Calculated properties

* tetragonal Ru2PtNiAl4 (P4mm): DFT-LDA volume 12.9 Å³ per atom
* CaO6Br2 (C2/c): DFT (r2SCAN) volume 15.1 Å³ per atom
* C9H6AuClN3PS3 (P-1): rVV10 volume 13.9 Å³ per atom; vs measured: volume 14.03 Å³/atom (100 K, diffraction)
* monoclinic C16H10CdN4S4 (C2): rVV10 calculated density 1.955 g cm⁻³, average nearest-neighbour interatomic distance 1.274 angstrom, a-axis lattice constant 23.54 angstrom, unit cell dimension b 4.624 angstrom, c 8.236 angstrom, lattice parameter β (conventional cell) 109.0 degrees
* InSeO3H (P-1): DFT (r2SCAN) median optical transition energy E_med 7.637 eV
* rhombohedral Nb2Cr3Ru (R-3m): DFT (r2SCAN) density of states N(E) averaged over approximately EF ± 0.2 eV 1.421 states/eV per atom
* monoclinic PtSi2O4 (P21/c), uniaxial strain ∥ [100]: -1%: rev-vdW-DF2 (remark: doubtful) hole effective mass (harmonic mean over directions) 0.657 m0
* tetragonal FeSbO4 (I41md), FM: mBEEF (remark: doubtful: it includes the strain energy of another functional's geometry) heat of formation -1.56 eV atom⁻¹
* rhombohedral PbSrPBr (R3m), uniaxial strain ∥ [1-100]: +1.5%: DD-r2SCANH computed bandgap energy 2.21 eV
* tetragonal TiTa2Mo5 (I4/mmm): revTPSS (remark: doubtful: it includes the strain energy of another functional's geometry) heat of formation -0.14 eV atom⁻¹
* CsSrCO3F (P-6m2), -3% biaxial strain in the (11-20) plane, other dimensions held: GLLB-SC electron effective mass m* 0.54 m0
* tetragonal CoPt2Ni9 (P4/mmm): MACE-MPA-0 (machine-learned potential) Hill shear modulus 97.32 GPa, VRH Young's modulus 254.2 GPa, elastic constant C11 304.3 GPa, elastic constant C12 175.7 GPa, elastic constant C13 176.7 GPa, elastic constant C33 301.0 GPa
* monoclinic Sb2AsTe (C2/m): DFT (PBEsol) heat of formation 0.04 eV atom⁻¹
* rhombohedral Ag3TaS3Te (R3m): TASK electron effective mass m* 1.51 m0
* Nb2PdPtGe2 (Pmc21): SG4 density of states N(E) averaged over approximately EF ± 0.4 eV 0.619 states/eV per atom
* monoclinic Cd3Hg2ZnTe6 (Cm): DFT (PBEsol) heat of formation -0.29 eV atom⁻¹